[r2SCAN+rVV10] CaInVF6 in P312, -0.75% uniaxial strain along [0001]: volume per atom = 17.1 Å3/atom
[HSE06 hybrid DFT] silver aluminum selenide AgAlSe2 in P3m1: volume per atom = 21.4 Å3/atom [measured: AgAlSe2 (I-42d): volume = 23.83 Å³/atom (diffraction)]
[HISS] Pb2Fe2OS2F2 in I4/mmm, under biaxial strain of -1% in the (001) plane: volume per atom = 16.5 Å3/atom
[HSE06 hybrid DFT] ottemannite (Sn2S3) in Pnma: volume per atom = 25.3 Å3/atom [measured: volume = 23.28 Å³/atom (diffraction)]
[revPBE0] BaLaS2F in P4/nmm, under biaxial strain of +0.5% in the (100) plane: volume per atom = 26.8 Å3/atom
[HSE06 hybrid DFT] intermetallic HfZrMoNi in P4mm: volume per atom = 17.3 Å3/atom
[HSE06 hybrid DFT] CdTe in P42/mnm: volume per atom = 37.2 Å3/atom [measured: CdTe (F-43m): volume = 34.01 Å³/atom (diffraction)]
[optPBE-vdW] BiSbAs2 in R3m, under uniaxial strain of +0.5% in the [1-100] direction: volume per atom = 30.1 Å3/atom
[DFT-LDA] K2NaNbSe4 in I-42m: volume per atom = 26.9 Å3/atom
[HSE12s] intermetallic Nb2Fe in P-3m1 (remark: doubtful: a missing or small moment may come from starting with too little spin, or none): volume per atom = 15.4 Å3/atom
[MACE-MPA-0 (machine-learned potential)] rubidium silver carbide RbAgC2 in P4/mmm: volume per atom = 27.1 Å3/atom
[DFT-LDA] nickel oxide NiO in R-3m: volume per atom = 8.4 Å3/atom [measured: NiO (Fm-3m): volume = 9.12 Å³/atom (diffraction)]
[r2SCAN+D4] orthorhombic MgSiN2, under biaxial strain of +0.8% in the (001) plane: volume per atom = 10.6 Å3/atom
[PET-OMAD-S (machine-learned potential)] defect chalcopyrite ZnGa2Te4: volume per atom = 29.5 Å3/atom
[DFT-LDA] Sn4Se3Te in Cmmm: volume per atom = 26.8 Å3/atom
[HSE06 hybrid DFT] Ag3PS4 in Pmn21: volume per atom = 22.0 Å3/atom [measured: volume = 21.32 Å³/atom (diffraction)]